- Ga₄PAsSb₂ (space group Ama2, #40): LDA D_calc 5.407 g/cm3, ⟨dNN⟩ 2.422 Å, a-axis lattice constant 8.189 Å, lattice constant b 8.190 Å, cell parameter along the c axis 11.51 Å, average distance from the Ga site to its 4 nearest neighbors 2.506 Å
- θ-CuGa₂ (space group P4/mmm, #123), under uniaxial strain of +1.5% in the [110] direction: r²SCAN D(E) averaged from about 0.2 eV below to about 0.2 eV above EF 0.253 states/eV per atom, mean Fermi velocity ⟨vF⟩ 11.41 10⁵ m/s
- hexagonal BN, under biaxial strain of +1.5% in the (0001) plane: LDA E(ε) − E(0) 13.19 meV atom⁻¹, half-trace of the in-plane stress tensor (compression negative) 16.00 GPa
- TlSe-type In₀.₅Ga₀.₅Se (space group I4/mcm, #140), under biaxial strain of -1.5% in the (110) plane: LDA E(ε) − E(0) 2.774 meV atom⁻¹, half-trace of the in-plane stress tensor (compression negative) -1.281 GPa
- GdMn₂GeC (space group Cmcm, #63): PBE+U enthalpy of formation -0.36 eV/atom
- TiMoAl₆ (space group P4/mmm, #123), under uniaxial strain of +1% in the [001] direction: LDA (remark: doubtful: it includes the strain energy of another functional's geometry) E(ε) − E(0) 4.525 meV atom⁻¹
- La₂PtSnO₆ (space group R-3, #148): PBEsol mean atomic volume 13.6 Å3/atom
- Pt₃NiAl₄ (space group R3, #146), (0001)-plane biaxial strain: +1%, cell clamped out of plane: PET-OMAD-S (machine-learned potential) (remark: without LO-TO splitting) highest optical phonon frequency at Γ 347 cm⁻¹
- LaRu3Pb2 (space group P6/mmm): PBE mean atomic volume 21.5 Å3/atom
- Sr₂GeTiO₆ (space group P-3m1, #164): r2SCAN+rVV10 directional harmonic mean hole mass ⟨1/mh*⟩⁻¹ 1.765 m_0
- ScGa2AlO6 (space group R3), R3 order with 23% unlike pairs: PBE D_calc 5.017 g/cm3, ⟨dNN⟩ 1.938 Å, a-axis lattice constant 5.062 Å, cell parameter along the c axis 27.51 Å
- BaCaHf₂O₆ (space group P4/mmm, #123): PBE conduction-band effective mass 0.50 m_0
- Mg2PdAl (space group F-43m): vdW-DF D(E) averaged from about 0.2 eV below to about 0.2 eV above EF 0.254 states/eV per atom, mean Fermi velocity ⟨vF⟩ 10.68 10⁵ m/s
- In₂AlN₃ (space group Cmc2₁, #36), under biaxial strain of -2.4% in the (100) plane: PW91 directional harmonic mean hole mass ⟨1/mh*⟩⁻¹ 0.416 m_0, E(ε) − E(0) 13.80 meV atom⁻¹, half-trace of the in-plane stress tensor (compression negative) -6.331 GPa
- NiMn (space group R-3m, #166): vdW-DF2 (remark: doubtful: it relaxed to a cell whose proportions differ from the given one's by over 8%) mean atomic volume 13.4 Å3/atom; vs measured: NiMn (P4/mmm): volume = 11.89 Å³/atom (diffraction)
- TiMoN (space group I4₁md, #109), under biaxial strain of +1.6% in the (001) plane: SevenNet-l3i5 (machine-learned potential) mean atomic volume 12.4 Å3/atom
- WSn3STe7 (space group Pm): r2SCAN+rVV10 D_calc 6.661 g/cm3, ⟨dNN⟩ 2.781 Å, a-axis lattice constant 7.246 Å, lattice constant b 3.959 Å, cell parameter along the c axis 12.98 Å, lattice angle β of the conventional cell 101.2 °
- HCdSeCl (space group P6₃mc, #186): PET-OMat-S (machine-learned potential) mean atomic volume 25.0 Å3/atom
- MoSSe, two-dimensional (2D) nanosheet: PBEsol (remark: doubtful) ionization potential 6.05 eV
- Li₂PbGa (space group P4/mmm, #123): PBE enthalpy of formation -0.24 eV/atom
- Ti2Ru4AgAl3 (space group P4mm): PBEsol mean atomic volume 14.2 Å3/atom
- 24R-SiC (space group R3m, #160), shear strain of +3.6% between the [0001] and [1-100] directions: GFN1-xTB (tight binding) directional harmonic mean hole mass ⟨1/mh*⟩⁻¹ 0.918 m_0; vs measured: unstrained SiC (phase not stated): hole mass = 1 m_e
- Ti₃NbO₈ (space group P-4m2, #115): MACE-MPA-0 (machine-learned potential) enthalpy of formation -2.94 eV/atom
- ordered GeS₀.₅Se₀.₅ (space group P2₁/m, #11), under uniaxial strain of -1.6% in the [100] direction: GLLB-SC conduction-band effective mass 0.27 m_0
- PbCaVO4 (space group I4mm): revTPSS magnetic moment 0.14 μB/atom
- Cs₄TiSe₄ (space group P-43m, #215): PBEsol (remark: doubtful) directional harmonic mean hole mass ⟨1/mh*⟩⁻¹ 2.128 m_0
- Ga2Al3P5 (space group I-4m2), at 1.5 GPa: GFN1-xTB (tight binding) mean atomic volume 21.4 Å3/atom
- Zn₃Cd₄SeTe₆ (space group Cm, #8): PET-MAD-S 1.6 (machine-learned potential) Hill-averaged shear modulus GH 17.25 GPa, Hill Young's modulus EH 45.56 GPa
- NaAg₃I₄ (space group P-43m, #215): PBEsol mean atomic volume 35.9 Å3/atom
- ordered TiGa₀.₅Al₀.₅ (space group Cmmm, #65), under uniaxial strain of +0.75% in the [010] direction: PBE a-axis lattice constant 5.616 Å, lattice constant b 8.122 Å, cell parameter along the c axis 2.817 Å, D_calc 4.974 g/cm3, ⟨dNN⟩ 2.808 Å, min. Al–1NN distance 2.808 Å
- MgH₂TeO₅ (space group C2/c, #15): r²SCAN enthalpy of formation -1.43 eV/atom
- AgCrSe₂ (space group R3m, #160), under biaxial strain of -0.5% in the (0001) plane: PBE0 magnetic moment 0.75 μB/atom; vs measured: unstrained AgCrSe2 (hexagonal delafossite-type, polar R3m): saturation moment per atom = 0.7 μB (single crystal, in a saturating field, pulsed-field magnetization)